{"compound": "RhNi2Zn3", "space_group": "P4/mmm", "method": "r2SCAN", "average DOS within approximately ±0.2 eV of the Fermi level [states/eV per atom]": 0.331}
{"compound": "rutile SnO2", "system": "+3% biaxial strain in the (100) plane, other dimensions held", "method": "HSE06", "min. optical phonon freq. at Γ (imag. as negative) [cm⁻¹]": 147.5}
{"compound": "YMn2Si2", "space_group": "I4/mmm", "method": "PBEsol+SOC", "net spin moment [μB per atom]": 0.68}
{"compound": "InAl2Bi3", "space_group": "Imm2", "system": "on the lattice of InAl2Sb3", "method": "SOGGA11-X", "theoretical E_gap [eV]": 1.52}
{"compound": "TaNb2N3", "space_group": "P63mc", "method": "r2SCAN", "mass density [g/cm3]": 8.654, "⟨dNN⟩ [Å]": 1.973, "a-axis length [Å]": 3.163, "lattice parameter c [Å]": 18.10, "average Nb-site bond length (4 nearest neighbors) [Å]": 2.081}
{"compound": "Mg3TaN3", "space_group": "Cmcm", "system": "-2% biaxial strain in the (100) plane", "method": "r2SCAN", "remark": "without LO-TO splitting", "top zone-centre optical mode [cm⁻¹]": 856}
{"compound": "Pb5S2Se3", "space_group": "I4/mmm", "system": "+3% biaxial strain in the (001) plane, other dimensions held", "method": "evGW0@r2SCAN", "theoretical min. direct gap [eV]": 0.827}
{"compound": "AgRu2", "space_group": "I4/mcm", "method": "PBEsol", "ΔHf [eV per atom]": 0.98}
{"compound": "ordered Cs1.25Rb0.75Te", "space_group": "Pm", "method": "WC", "remark": "doubtful: it includes the strain energy of another functional's geometry", "ΔHf [eV per atom]": -1.01}
{"compound": "Ga2Al3P3As2", "space_group": "R3m", "system": "-1% biaxial strain in the (0001) plane", "method": "PBEsol", "E_strained − E_unstrained [meV/atom]": 2.402, "average in-plane stress (tensile positive) [GPa]": -1.834}
{"compound": "Ba2Au2CoO2Se2", "space_group": "I4/mmm", "method": "HSE06", "remark": "doubtful: it relaxed to a cell whose proportions differ from the given one's by over 8%", "mean atomic volume [Å3/atom]": 19.7}
{"compound": "N", "space_group": "P63/mmc", "method": "DD-PBE0", "theoretical E_gap [eV]": 14.59, "measured": "N2 (Pa-3): optical gap = 8.5 eV (film, 6 K, VUV absorption)"}
{"compound": "SrY2Al9", "space_group": "R-3m", "method": "LDA", "mean atomic volume [Å3/atom]": 19.5}
{"compound": "tetragonal YC2", "method": "PBEsol", "average DOS within approximately ±0.2 eV of the Fermi level [states/eV per atom]": 0.253, "average electron speed at the Fermi level [10⁵ m/s]": 9.392}
{"compound": "Zr3WIn2C2", "space_group": "P3m1", "method": "PET-MAD-S 1.6 (machine-learned potential)", "remark": "without LO-TO splitting", "top zone-centre optical mode [cm⁻¹]": 599}
{"compound": "BeCu2GeSe2S2", "space_group": "C2", "method": "HSE06", "ΔHf [eV per atom]": -0.54}